Calculated properties

Crystal  Space group  System  lab value  Functional  Remark  Calculated electronic band gap [eV]
Mg$_3$Al$_3$Si$_2$TaO$_{14}$  P321, no. 150  -  -  r²SCANh  -  5.82
MnC₂N₂S₂  C2/m  120° spin-spiral state  MnC2N2S2 (C2/m): band gap = 4.2 eV (powder, diffuse reflectance)  B3PW91  -  3.73
molybdenum selenide (MoSe$_2$)  P-6m2, no. 187  pressurized to 1 GPa  MoSe2 (P-6m2): optical gap = 1.57 eV (film, 1 layer, 300 K, micro-photoluminescence)  HSE06+D3  -  1.75
intermetallic Mg$_3$TiRh$_4$  P4/mmm, no. 123  -  -  HSE06  -  0.00
ZrTaSe$_2$Te$_2$  P-3m1, no. 164  pressurized to 1.5 GPa  -  OFR2  -  0.00
RbVBr6  F-43m  +4.5% uniaxial strain along [001]  -  PBEsol  doubtful: the gap is so narrow that the bands may be crossed or inverted  0.11
intermetallic LiZrPd$_2$  P6$_3$/mmc, no. 194  -  -  vdW-DF-cx  -  0.00
niobium gallium carbide (Nb$_2$GaC)  R3m, no. 160  -  -  HSE06  -  0.00
lithium tantalum selenide (Li$_3$TaSe$_4$)  I-42m, no. 121  -  -  HSE06  -  3.17
tungsten titanium chromium carbide (WTiCrC$_3$)  P-6m2, no. 187  P-6m2 atomic arrangement with 14% mixed pairs  -  HSE06  -  0.00
FePtCu  Imm2  spins 120° spiral  -  WC  -  0.00
intermetallic ZrCu$_4$Al$_8$  I4/mmm, no. 139  -  -  HSE06  -  0.00
Al4CO4  Cmc21  +4.5% shear strain between [010] and [100]  -  evGW0@r²SCAN  -  6.31
Cr2PdTe6  P-31m  +1% uniaxial strain along [11-20], other dimensions held  -  PBEsol+DMFT  -  0.00
C$_{16}$H$_2$Br$_2$F$_{10}$N$_4$  P-1, no. 2  pressurized to 6 GPa  -  vdW-DF2  -  1.48
niobium cadmium iodide (NbCdI$_4$)  C2/m, no. 12  [001], [010] shear strain component = +1.5%  -  r²SCAN+D3(BJ)  -  0.00
MgCdSi$_2$As$_4$  I-4, no. 82  -  -  PBE0  -  2.53
Zn6STeSe4  C2/m  -  -  optPBE-vdW  -  0.00
barium arsenide (BaAs$_3$)  C2/m, no. 12  uniaxial [001] strain of -2%  -  PBEsol  -  0.00
scandium germanide (ScGe$_2$)  Cmcm, no. 63  [100], [001] shear strain component = +1.12%  unstrained ScGe2 (Cmcm): band gap = 0 eV (a metal, no gap)  rSCAN  -  0.00
Sr3TiAl2O9  P-3m1  +1% uniaxial strain along [0001]  -  r2SCAN  -  0.00
Mo2Ga2C  P63/mmc  +1.6% uniaxial strain along [0001]  unstrained Mo2Ga2C (P63/mmc): band gap = 0 eV (metallic, no gap)  optPBE-vdW  -  0.00
C$_{18}$H$_{10}$F$_6$  P-1, no. 2  pressurized to 4 GPa  -  HSE06+D3  -  1.72
Sn5SSe3Te  I4mm  at 1.5 GPa  -  r2SCAN  doubtful: the gap is so narrow that the bands may be crossed or inverted  0.04